Compound & Symmetry & Case & expt. & Theory & Result \\
\hline
LiBr·H$_2$O & #63 & - & volume = 12.80 Å³/atom (diffraction) & r²SCAN & average volume per atom 13 Å^3/atom \\
FeSbZr & #216 & - & - & r²SCAN & theoretical band-gap energy 0.0 eV \\
wurtzite-derived MoN$_4$Zn$_3$ & - & - & - & perturbation theory (r²SCAN) & AMSET input high-frequency relative permittivity 7.0 \\
Dy$_2$MgO$_6$Ti & #14 & - & - & PBE0 & E$_f$ -3.5 eV per atom \\
Al$_2$Cu$_2$STe$_3$ & #5 & - & - & r²SCAN & bulk modulus K 62 GPa \\
kesterite Ag$_2$S$_4$SiZn & - & - & - & AMSET without the carriers' screening of phonons (r²SCAN's bands fitted to HSE06's, with spin-orbit coupling) & n-type carrier mobility at 300 K computed with AMSET 192 cm²/(V s); peak n-type thermoelectric power factor S²σ at 300 K from AMSET 2.8 μW/(cm K²); Seebeck coefficient calculated with AMSET at 300 K and an electron concentration of 10¹⁹ cm⁻³ -132 μV/K; ZT at optimal n-type doping (T = 300 K, assumed κ$_L$) 0.08; electron drift mobility along the second-best axis at T = 300 K from AMSET 189 cm²/(V s); inverse electron lifetime due to polar phonons in the impurity-free crystal at 300 K 30.9 per ps \\
GaO$_4$Ru & #65 & - & - & r²SCAN & total magnetic moment per atom 0.0 μB/atom \\
N$_4$Sc$_3$Ti & #65 & - & - & r²SCAN & bulk modulus K 234 GPa \\
Sr2NiIr2 & Immm & - & - & r²SCAN & elastic shear modulus 40 GPa; modulus of elasticity 106 GPa \\
CsCl-type BeRh & - & - & - & GGA-PBEsol & elastic shear modulus 115 GPa; modulus of elasticity 296 GPa \\
Ca$_2$Si$_3$ & #63 & (010) surface & - & r²SCAN & surface energy σ 0.6 J/m2 \\
Li$_2$N$_2$Zr & #164 & gap: HSE06, wavelength: 589, thickness: 500 & - & r²SCAN with independent particles and HSE06's gap, at 589 nm & sub-direct-gap refractive index n(589 nm) 2.69; optical birefringence at λ = 589 nm (provided ħω is below the direct bandgap) 0.343 \\
K$_2$O$_3$Ti & #63 & - & - & r²SCAN & total magnetic moment per atom 0.0 μB/atom \\
Ga$_2$SbSc$_5$ & #140 & - & - & r²SCAN+rVV10 & bulk modulus K 80 GPa \\
Mn$_3$O$_{12}$Se$_4$ & #14 & - & - & r²SCAN+U+rVV10 & E$_f$ -1.3 eV per atom \\
olivine-type LiO$_4$ScSi & - & - & bulk modulus = 118 GPa (olivine, single crystal, 300 K, isothermal, K' fixed at 4, high-pressure X-ray diffraction) & r²SCAN & bulk modulus K 113 GPa \\